At the DFT-LDA level, Sn2SSe [Pmn21, orthorhombic] shows a volume of 24 Å³ per atom. At the DFT (PBEsol) level, Ta2HfGe6 [C222, orthorhombic] (-1% biaxial strain in the (100) plane) shows a volume of 16 Å³ per atom. In experiments on unstrained Bi2Te3 (R-3m), the volume is 33.87 Å³/atom (diffraction). At the GFN1-xTB (tight binding) level, Bi2Te3 [R-3m, rhombohedral] (+1% biaxial strain in the (0001) plane) shows a volume of 30 Å³ per atom. According to DFT (PBE), Mg6SnZnSe8 [C2/m] (-3% biaxial strain in the (001) plane) has a volume of 21 Å³ per atom. At the vdW-DF-cx level, Al3NPAs [P3m1, trigonal] (+1.5% uniaxial strain along [0001]) shows a volume of 18 Å³ per atom. At the DFT-LDA level, Sc2S2Se [I-4m2] shows a volume of 23 Å³ per atom. When Sb (R-3m) is measured, the volume is 30.14 Å³/atom (diffraction). According to DFT (PBE), rhombohedral Sb [R-3m, rhombohedral] has a volume of 32 Å³ per atom. According to PBE+D3(BJ), Zn2SSe [P63mc, hexagonal] has a volume of 21 Å³ per atom. According to DFT (PBEsol), GeSi5C6 [P31m, trigonal] has a volume of 11 Å³ per atom. When unstrained GaLaBaO4 (P212121) is measured, the volume is 15.42 Å³/atom (diffraction). According to MACE-MPA-0+D3(BJ) (machine-learned potential), GaLaBaO4 [I4mm, tetragonal] (-3% uniaxial strain along [001]) has a volume of 14 Å³ per atom. According to DFT (PBEsol), Al2AsSb [R3m, rhombohedral] (-3% uniaxial strain along [0001]) has a volume of 26 Å³ per atom. According to DFT (PBE), GaAgSr2O4 [P4/mmm, tetragonal] has a volume of 16 Å³ per atom. At the optB88-vdW level, Ag2Ta [I4/mmm, tetragonal] (at 9 GPa) shows a volume of 17 Å³ per atom. According to DFT-LDA, PbSiGe2 [P2] has a volume of 21 Å³ per atom. At the revPBE level, SnGe4Pb [C2] shows a volume of 26 Å³ per atom. According to DFT-LDA, Zn3GeO4 [R3m, rhombohedral] has a volume of 12 Å³ per atom. According to PET-MAD-S 1.6+D3(BJ) (machine-learned potential), SnSSe [P-3m1] has a volume of 24 Å³ per atom. At the r2SCAN meta-GGA level, SnGe3S4 [C2/m] (-3% biaxial strain in the (001) plane) shows a volume of 20 Å³ per atom. As measured, InN (P63mc) has a volume of 15.39 Å³/atom (diffraction). At the revPBE level, InN shows a volume of 17 Å³ per atom. According to PBE+D3(BJ), Bi2O2Te [I4/mmm, tetragonal] has a volume of 20 Å³ per atom. At the r2SCAN meta-GGA level, Cd4YAsO4 [P4/mmm, tetragonal] shows a volume of 17 Å³ per atom. According to DFT-LDA, In2SeS [P-6m2] has a volume of 27 Å³ per atom. Measurements on unstrained BaTiO3 (R3m) find a volume of 12.84 Å³/atom (diffraction). According to optB86b-vdW+U, rhombohedral BaTiO3 [R3m] (-1.6% biaxial strain in the (0001) plane) (remark: doubtful) has a volume of 13 Å³ per atom. At the GFN1-xTB (tight binding) level, Si11GeN16 [P1] (-1% uniaxial strain along [001]) shows a volume of 11 Å³ per atom. At the DFT (PBEsol) level, NiPdGeSi [Pm, monoclinic] (+2.4% uniaxial strain along [100]) shows a volume of 14 Å³ per atom. According to DFT (PBEsol), WNi3O6 [R3, rhombohedral] has a volume of 10 Å³ per atom. According to DFT (PBE), InNiLi2 [F-43m, cubic] has a volume of 15 Å³ per atom. At the MACE-MPA-0 (machine-learned potential) level, Ge4HfSnO8 [P2/m, monoclinic] (remark: doubtful: it relaxed to a cell whose proportions differ from the given one's by over 8%) shows a volume of 16 Å³ per atom. At the rSCAN level, PdIn [Pm-3m] (at 7.5 GPa) shows a volume of 17 Å³ per atom. In the lab, Fe (Fm-3m) shows a volume of 11.58 Å³/atom (diffraction). At the r2SCAN meta-GGA level, Fe [Fm-3m, cubic] (remark: doubtful) shows a volume of 10 Å³ per atom. At the DFT-LDA level, KCsCl2 [R-3m, rhombohedral] (at 4 GPa) shows a volume of 29 Å³ per atom. According to r2SCAN meta-GGA, Ge2SeTe [Cm, monoclinic] (-2% biaxial strain in the (010) plane) has a volume of 25 Å³ per atom.